How well do first-principles methods describe Sr2TiO3F2 (P4/nmm)?

Lattice constant a. Calculations give 3.778 Å with r2SCAN meta-GGA and 3.773 Å with HSE06 hybrid DFT. Experiment gives 3.805 Å (295 K, powder XRD) and 3.804 Å (X-ray and neutron powder diffraction).

Band gap. Calculations give 2.32 eV with HLE17, 4.79 eV with HISS, 2.31 eV with DFT (PBEsol), 2.75 eV with r2SCAN+D3(BJ), 3.96 eV with HSE06 hybrid DFT, 2.63 eV with PBEsol+U, 2.25 eV with BLYP, 2.72 eV with r2SCAN meta-GGA, 2.31 eV with BEEF-vdW, 2.26 eV with vdW-DF-C09, 4.66 eV with GW (G0W0@r2SCAN), 4.63 eV with PBEsol0 and 4.36 eV with HSE12s. Measurements give 3.36 eV (powder, 295 K, diffuse reflectance).

Lattice constant c. Calculations give 15.69 Å with r2SCAN meta-GGA and 15.78 Å with HSE06 hybrid DFT. Experiment gives 15.51 Å (X-ray and neutron powder diffraction) and 15.566 Å (295 K, powder XRD).